Computed values

MgZnSSe [P4/mmm]
functional: PET-MAD-S 1.6 (machine-learned potential)
remark: without LO-TO splitting
ω_max(Γ): 263 cm^-1

LiSH (lithium hydrosulfide) [Ama2, #40]
functional: MACE-MPA-0 (machine-learned potential)
volume: 16 Å³/atom
expt.: volume 15.90 Å³/atom (diffraction)

In₃NAs₂ [P3m1, #156], keeping the In₃NP₂ lattice
functional: LDA
density of electronic states g(E) within roughly 0.4 eV on either side of the Fermi level: 0.096 states/eV per atom

Ga₄InAlP₄Sb₂ [P1, #1]
functional: vdW-DF-C09
volume: 24 Å³/atom

TiTaGaC [P-3m1]
functional: PBEsol
formation enthalpy: -0.7 eV atom⁻¹

Zn₄S₂SeTe [R3m, #160]
functional: r2SCAN
electron band mass: 0.16 m₀

NaBiSTe [R3m]
functional: LDA
electron band mass: 0.15 m₀

Cs₄Si₂As₃P [Cm, #8]
functional: r2SCANh
volume: 35 Å³/atom

Mo₂Ti₃Nb₄ [P-3m1, #164]
functional: LAK
density of electronic states g(E) within roughly 0.2 eV on either side of the Fermi level: 1.284 states/eV per atom

ordered AlP₀.₄As₀.₆ [I-4m2, #119], biaxial ε_∥ = +1%, (110) plane
functional: PBEsol
min. optical phonon freq. at Γ (imag. as negative): 74.49 cm^-1
direction-averaged optical dielectric constant: 9.054
n_∞ (orientational average): 3.009

CoSi₂ (cobalt disilicide) [I4/mcm, #140], at 3 gigapascals
functional: SCAN+rVV10
density of electronic states g(E) within roughly 0.2 eV on either side of the Fermi level: 0.308 states/eV per atom

FeVO4 [F222], on the lattice of FeNbO4
functional: r2SCAN
average nearest-neighbor distance: 1.924 angstrom
V-site bond length averaged over the 6 nearest neighbours: 1.927 angstrom

Ga2AlP2As [Imm2], +3% biaxial strain in the (010) plane
functional: mTASK
calculated minimum direct band gap: 2.515 eV

MoTi₅ [P4/mmm, #123]
functional: PBEsol
density of electronic states g(E) within roughly 0.2 eV on either side of the Fermi level: 1.919 states/eV per atom
ħω_p (directional average): 5.074 eV
Drude ħω_p (ab-plane component): 5.781 eV
unscreened plasma frequency along c: 3.223 eV
ρ_0λ averaged over transport directions: 5.655 10⁻¹⁶ Ω m²
basal-plane ρλ: 4.362 10⁻¹⁶ Ω m²

Ca₂BaAs₂ [P-3m1, #164]
functional: PBEsol
bulk modulus: 39 GPa

HfCa₆S₈ [Fm-3m, #225]
functional: r2SCAN+D3(BJ)
directionally averaged hole effective mass (harmonic mean): 0.653 m₀

AlMoN₂ [P3m1, #156]
functional: PET-MAD-S 1.6 (machine-learned potential)
volume: 11 Å³/atom

Zn₇CdSe₂Te₆ [Pmm2, #25], biaxial ε_∥ = -1.6%, (010) plane
functional: HSEsol
calculated bandgap energy: 1.8 eV

AlAuMg₄ [I422, #97]
functional: EAM (force field)
remark: doubtful: it relaxed to a cell whose proportions differ from the given one's by over 8%
C44: 25.97 GPa
Poisson's ratio (Voigt–Reuss–Hill average): 0.404
polycrystalline P-wave velocity: 4.272 km/s
S-wave velocity of the polycrystalline material: 1.716 km/s
Θ_D (elastic): 209.4 K

KCaScF6 [P-6]
functional: HSE06
min. optical phonon freq. at Γ (imag. as negative): 70.01 cm^-1

α-magnesium sulfate, at 5 gigapascals
functional: r2SCAN
a-axis length: 5.138 angstrom
b: 7.708 angstrom
lattice parameter c: 6.232 angstrom
density: 3.240 g/cm^3
average nearest-neighbor distance: 1.551 angstrom
min. S–1NN distance: 1.446 angstrom
expt.: MgSO4 (Cmcm): a = 5.175, b = 7.876, c = 6.495 Å (300 K, neutron powder diffraction, on the paper's own axes); MgSO4 (Cmcm) at ambient pressure: density 2.93 g/cm³

Re3Sn [Pm-3n]
functional: HSE06
calculated bandgap energy: 0.0 eV

PtCoWTi [Pmmm, #47]
functional: HSE06
volume: 14 Å³/atom

AgYSe₂ [P2/m, #10]
functional: r2SCAN
remark: without LO-TO splitting
ω_max(Γ): 208 cm^-1

Fe₃Si (triiron silicide) [Fm-3m, #225]
functional: r2SCAN
density of electronic states g(E) within roughly 0.2 eV on either side of the Fermi level: 0.717 states/eV per atom
mean Fermi speed: 4.115 10⁵ m/s
spin polarization around the Fermi energy: -42.00 %
largest atomic spin magnetic moment: 2.657 Bohr magnetons
expt.: ordered moment 2.3 μB (DO3, for Fe, B site, neutron diffraction)

Pd₂TiCa [P4/mmm, #123], keeping the CaTiNi₂ lattice
functional: MS-PBEl
remark: doubtful
mean Fermi speed: 3.573 10⁵ m/s

Ta3NbW2Mo2 [Pmm2]
functional: r2SCAN
electron-phonon coupling strength λ: 0.299
300 K electron mean free path: 13.60 nm

ordered Ga₀.₅Al₀.₅Sb [Pmm2, #25]
functional: r2SCAN
density: 4.836 g/cm^3
average nearest-neighbor distance: 2.663 angstrom
a-axis length: 4.356 angstrom
b: 13.08 angstrom
lattice parameter c: 6.152 angstrom
Sb-site bond length averaged over the 4 nearest neighbours: 2.667 angstrom

Fe₂BaPAs [Fmm2, #42]
functional: r2SCAN
density of electronic states g(E) within roughly 0.4 eV on either side of the Fermi level: 0.642 states/eV per atom
maximum zone-centre phonon frequency ω_max of the modelled cell: 415.0 cm^-1

Sc₃Se [Cmcm, #63]
functional: rMS-RPBEl
calculated bandgap energy: 0.0 eV

Si2C [I-4m2]
functional: PET-MAD-S 1.6 (machine-learned potential)
volume: 13 Å³/atom

CoCN2 [P63/mmc], -2% biaxial strain in the (0001) plane
functional: PET-OMAD-S (machine-learned potential)
energy relative to the unstrained structure: 4.333 meV atom⁻¹
⟨σ_∥⟩ (tension positive): -4.173 GPa